At the PET-OMAD-S (machine-learned potential) level, ScInGa2N4 (#166) (-2.4% biaxial strain in the (0001) plane) shows a volume of 10.2 Å^3/atom.
At the r2SCAN+D3(BJ) level, Sr2SnO4 (#64) shows a volume of 14.7 Å^3/atom.
According to r2SCAN+D4, CsKRb2Ag4Te4 (#107) has a volume of 32.6 Å^3/atom.
According to DFT (PBEsol), TiCr5 (#12) has a volume of 11.8 Å^3/atom.
When unstrained SnS (Pnma) is measured, the volume is 24.54 Å³/atom (diffraction). At the HSE06 hybrid DFT level, herzenbergite (SnS) (-3% biaxial strain in the (001) plane) shows a volume of 25.0 Å^3/atom.
At the HISS level, BeCuAgGeSe4 (#82) shows a volume of 21.6 Å^3/atom.
When unstrained AgInTe2 (I-42d) is measured, the volume is 33.02 Å³/atom (diffraction). At the vdW-DF2 level, AgInTe2 (#121) (+0.5% biaxial strain in the (110) plane) shows a volume of 40.3 Å^3/atom.
In experiments on SiO2 (P3121) at ambient pressure, the volume is 12.62 Å³/atom (diffraction). At the vdW-DF2 level, α-quartz SiO2 (#154) (at 1.5 GPa) shows a volume of 12.7 Å^3/atom.
According to PET-OMAD-S (machine-learned potential), TiSiC2 (#186) has a volume of 11.6 Å^3/atom.
At the r2SCAN meta-GGA level, Na2TeCl2Br4 (#87) (remark: doubtful: it relaxed to a cell whose proportions differ from the given one's by over 8%) shows a volume of 31.2 Å^3/atom.
According to HSE06 hybrid DFT, ReNi2 (#63) has a volume of 11.7 Å^3/atom.
At the DFT (PBEsol) level, MgPbSn4Se3S3 (#10) shows a volume of 24.6 Å^3/atom.
According to PET-MAD-S 1.6 (machine-learned potential), LaAgTe (#129) (+0.75% uniaxial strain along [100]) has a volume of 30.1 Å^3/atom.
According to DFT (PBEsol), LaRh2PtB (#123) has a volume of 15.5 Å^3/atom.
According to SevenNet-l3i5+D3(BJ) (machine-learned potential), Zn6S2Te3Se (#1) has a volume of 24.2 Å^3/atom.
At the DFT-LDA level, MgCd3S4 (#12) shows a volume of 18.7 Å^3/atom.
At the PET-MAD-S 1.6 (machine-learned potential) level, MgZnSe2 (Pmc21) shows a volume of 24.5 Å^3/atom.
At the Stillinger-Weber (force field) level, CdZn2S3 (I-4m2) (+3% biaxial strain in the (001) plane) shows a volume of 21.9 Å^3/atom.
According to r2SCAN+rVV10, L12 FePd3 (at 7.5 GPa) has a volume of 13.8 Å^3/atom.
Experiment gives TiAg (P4/mmm) a volume of 17.17 Å³/atom (diffraction). According to r2SCAN meta-GGA, TiAg (#187) (3 + 3 superlattice) has a volume of 17.3 Å^3/atom.
As measured, HgTe (F-43m) has a volume of 33.85 Å³/atom (diffraction). According to MS-B86bl, cinnabar-type HgTe (remark: doubtful: it relaxed to a cell whose proportions differ from the given one's by over 8%) has a volume of 38.2 Å^3/atom.
At the PET-OMAD-S+D3(BJ) (machine-learned potential) level, CsKNa2Se2 (#99) shows a volume of 28.8 Å^3/atom.
According to HSE06 hybrid DFT, Cs2InBr5 (#123) has a volume of 42.8 Å^3/atom.
According to OFR2, YNi4Sn (Cmmm) has a volume of 14.8 Å^3/atom.
At the GFN1-xTB (tight binding) level, InGa2BP4 (#6) shows a volume of 20.6 Å^3/atom.
According to r2SCAN+rVV10, Ge3Si7 (#44) has a volume of 20.7 Å^3/atom.
According to OFR2, NaH3N3C3O3Cl (R3m) has a volume of 13.1 Å^3/atom.
At the PET-OMat-S (machine-learned potential) level, ScTi3Sb2P2 (#156) shows a volume of 18.9 Å^3/atom.
According to r2SCAN meta-GGA, ScCuAu3Sn (#160) has a volume of 18.5 Å^3/atom.
At the r2SCAN+SOC level, Pb2Sn2HgTe5 (Cm) shows a volume of 33.7 Å^3/atom.
According to DFT (PBEsol), CdHg2ZnTe4 (Pm) has a volume of 32.7 Å^3/atom.
According to r2SCAN meta-GGA, TiFeNiAl (#216) (+4.5% biaxial strain in the (001) plane) has a volume of 13.1 Å^3/atom.